Calculations on PdNiSi2 [P2_1/m] with PET-OMat-S (machine-learned potential) yield an energy of formation of -0.5 eV/atom.
Calculations on AlGa2N3 [Imm2] with PBEsol yield an energy of formation of -0.9 eV/atom.
With PBEsol, we obtain for a two-dimensional structure of WTe2 a lattice constant a of 3.496 Å, a mean distance to the nearest neighbour of 2.713 Å and a height between the outermost atoms of 3.626 Å.
With GFN1-xTB (tight binding), we obtain for CoNiSi4 [P4/mmm] a lowest optical phonon at the zone centre (negative if imaginary) of -40.86 cm⁻¹.
Calculations on NaH2As3O9 [P-1] (+0.5% biaxial strain in the (001) plane) with PBEsol yield a calculated band gap of 2.8 eV.
Calculations on a two-dimensional structure of VCl3 with PBE (remark: not the ground state) yield a work function of 6.0 eV.
Calculations on ordered Zr0.8Ti0.2N [R-3m] (+1% (0001) biaxial strain) with PBE yield a calculated band gap of 0.0 eV.
Calculations on MnSnTi2O6 [R3] with PBEsol yield a density of 5.361 g/cm³, a mean distance to the nearest neighbour of 1.958 Å, a lattice constant a of 5.349 Å, a lattice constant c of 13.70 Å and a mean distance from the Sn site to its 6 nearest neighbours of 2.438 Å.
With MACE-MPA-0 (machine-learned potential), we obtain for ErFeNiSi2 [I-4m2] a shear modulus (Hill average) of 75.51 GPa, a Young's modulus (Hill average) of 190.7 GPa, an elastic constant C11 of 231.2 GPa, an elastic constant C12 of 63.24 GPa, an elastic constant C13 of 102.7 GPa and an elastic constant C33 of 208.2 GPa.
With PET-OMAD-S (machine-learned potential), we obtain for galena (PbS) (uniaxial strain ε = +3% along [110]) a volume of 26 Å³/atom. In experiments on unstrained PbS (Fm-3m), the volume is 25.91 Å³/atom (150 K, diffraction).
Calculations on MgGeNP [P3m1] (uniaxial strain ε = +1% along [11-20]) with PBEsol yield a hole mass (harmonic mean over directions) of 0.317 m_e, an energy relative to the unstrained cell of 0.787 meV/atom and a uniaxial stress, positive in tension of 1.487 GPa.
With PET-OMat-S (machine-learned potential), we obtain for Ga5BAs6 [P3m1] an elastic constant C44 of 36.77 GPa, a Poisson's ratio (Hill average) of 0.243, a Vickers hardness (empirical estimate) of 6.149 GPa, a longitudinal speed of sound in a polycrystal of 4.867 km/s, a transverse speed of sound in a polycrystal of 2.837 km/s and an elastic Debye temperature of 333.8 K.
With PBE+D3(BJ), we obtain for ordered InSe0.5S0.5 [R3m] (at p = 6 GPa) a volume of 24 Å³/atom.
With HSE06@PBE, we obtain for ordered Hf0.5Zr0.5O2 [I4_1/a] (uniaxial strain ε = +1% along [001]) a calculated smallest direct gap of 6.363 eV.
Calculations on HfTaGe2 [P4/mmm] with r2SCAN yield a density of states within about 0.2 eV of the Fermi level of 0.465 states/eV per atom and a mean Fermi velocity of 5.481 10⁵ m/s.
With PBEsol, we obtain for SnGeSiN4 [I2_12_12_1] a volume of 12 Å³/atom.